DFT results

Li2CdTa2O7 [#139] was studied in LAK, where its calculated lowest direct band-gap energy E_dir equals 3.129 eV. Within optB88-vdW, SiO2 [#46] (+2% [100] uniaxial strain, lateral dimensions fixed) is found to have a calculated electronic band gap of 6.18 eV. As measured, unstrained SiO2 (phase not stated) has a band gap of 8.6 eV (bulk). Within PBE, a sheet of WSSe is found to have a direction-averaged hole mass mh (harmonic mean) of 0.431 mₑ. cubic PbTiO3 [#221] (under 12 GPa) was studied in RPBE, where its calculated lowest direct band-gap energy E_dir equals 1.627 eV. FeCoB2 [Pmc21] was studied in PBEsol, where its atomic volume equals 7.6 A^3/atom. Within PBEsol, Li3Al2Bi2 [#12] (-1% equibiaxial strain in (010)) is found to have an atomic volume of 22.5 A^3/atom. Within optB88-vdW, Pb4Sn2P2O13 [#44] is found to have a formation enthalpy of -1.59 eV per atom. Within GFN1-xTB (tight binding), Ga3AlP4 [P3m1] (+2% uniaxial strain along [0001], other dimensions held) is found to have an E_strained − E_unstrained of 3.888 meV/atom and a uniaxial stress (tension positive) of 2.747 GPa. Within HSE06@PBE, a 2D slab of Sb2SSeTe (remark: doubtful: the step to a band edge, which was taken from another method's bands, may not hold here) is found to have an E_vac − E_VBM of 5.21 eV. CdF2 [#136] (+2.4% biaxial strain parallel to (001), zero out-of-plane strain) was studied in PBEsol, where its me* equals 0.43 mₑ. Measurements on unstrained CdF2 (Fm-3m) find an electron mass of 0.4 m_e. Within vdW-DF-C09, TiTa2Al9 [#69] (+1% equibiaxial strain in (001)) is found to have a calculated electronic band gap of 0.00 eV. Within r2SCAN, NaCrF3 [#63] is found to have a max. atomic spin moment ms of 3.693 μB. Pb2TiNbO6 [#123] was studied in LAK, where its net magnetic moment μ equals 0.06 μ_B/atom. Within PBE+U, Na3V4O8 [#59] is found to have an a-axis lattice constant of 3.076 angstrom, a length of lattice vector b of 11.28 angstrom and a c lattice constant of 10.19 angstrom. Within PBEsol+D3, BaFCl [P4/nmm] is found to have a calculated lowest direct band-gap energy E_dir of 5.201 eV. In3B3P5As [P3m1] (-1% uniaxial strain along [0001]) was studied in PBE, where its mean density of states in a window of roughly ±0.4 eV centred on EF equals 0.114 states/eV per atom, its E_strained − E_unstrained equals 1.305 meV/atom and its uniaxial stress (tension positive) equals -2.217 GPa. cubic perovskite BaTiO3 was studied in PW91+U, where its atomic volume equals 13.3 A^3/atom. As measured, BaTiO3 (Pm-3m) has a volume of 12.89 Å³/atom (diffraction). Within PBEsol, SrFeCO2 [#123] (-2.4% equibiaxial strain in (100)) (remark: doubtful) is found to have an E_strained − E_unstrained of 14.84 meV/atom. Within TPSS, AgAu3O2 [R-3m] (+1.5% biaxial strain in the (0001) plane) is found to have a direction-averaged hole mass mh (harmonic mean) of 0.359 mₑ, an E_strained − E_unstrained of 1.174 meV/atom and a mean in-plane stress σ∥ (positive = tensile) of 0.711 GPa. MnBi [#194] (under 6 GPa) was studied in PBEsol, where its atomic volume equals 20.1 A^3/atom. Experimentally, MnBi (P63/mmc) at ambient pressure has a volume of 24.50 Å³/atom (diffraction). Within PBEsol, NbZrTi2Si4 [#47] is found to have a crystal density of 5.309 g/cm³, an average nearest-neighbor distance of 2.593 angstrom, an a-axis lattice constant of 3.629 angstrom, a length of lattice vector b of 4.460 angstrom, a c lattice constant of 7.580 angstrom and a mean distance d_avg of the 12 nearest atoms from the Nb site of 2.848 angstrom. Within PET-OMat-S (machine-learned potential), β-PbO2 (uniaxial strain ε = +0.8% along [110]) (remark: without LO-TO splitting) is found to have a highest optical phonon frequency at Γ of 566 1/cm. Measurements on unstrained PbO2 (P42/mnm) find a highest zone-centre phonon of 653 cm⁻¹ (Raman). Within MACE-MPA-0 (machine-learned potential), Pb2HfNbO6 [P4/mmm] (remark: without LO-TO splitting) is found to have a highest optical phonon frequency at Γ of 628 1/cm. Within PBE, PdAu2In3 [#160] (under 2 GPa) is found to have a mean density of states in a window of roughly ±0.2 eV centred on EF of 0.410 states/eV per atom. Pb2TeS [P4/mmm] was studied in LDA+SOC (remark: doubtful), where its mean density of states in a window of roughly ±0.2 eV centred on EF equals 0.424 states/eV per atom and its average vF equals 5.525 10⁵ m/s. Within revPBE, Co2CS [#31] (lattice fixed to that of Co2CSe) is found to have a mean density of states in a window of roughly ±0.2 eV centred on EF of 0.794 states/eV per atom. Zr5S9Se [#156] was studied in LDA, where its calculated lowest direct band-gap energy E_dir equals 0.905 eV. AuCu2Sn [#59] was studied in PBEsol, where its mean density of states in a window of roughly ±0.2 eV centred on EF equals 0.258 states/eV per atom. GeSi3 [P21/m] (at 3 GPa) was studied in PET-OMat-S (machine-learned potential) (remark: without LO-TO splitting), where its highest optical phonon frequency at Γ equals 510 1/cm. As measured, Si0.75Ge0.25 (diamond-type random alloy, Fd-3m) has a highest zone-centre phonon of 502 cm⁻¹ (film, 300 K, Raman scattering). CdHgSTe [#160] was studied in PBE (remark: doubtful), where its elastic constant C44 equals 11.80 GPa, its Poisson's ratio νH in the Hill approximation equals 0.360, its longitudinal sound velocity vl (polycrystalline) equals 2.997 km s⁻¹, its vt (polycrystal) equals 1.403 km s⁻¹ and its Debye temperature from elastic constants equals 149.1 K. Within SevenNet-l3i5+D3(BJ) (machine-learned potential), SnPtS2Se2 [#6] is found to have a formation enthalpy of -0.43 eV per atom. Within r2SCAN, SnGe2SiO8 [C2/m] (-1% biaxial strain in the (001) plane) is found to have a calculated electronic band gap of 2.87 eV.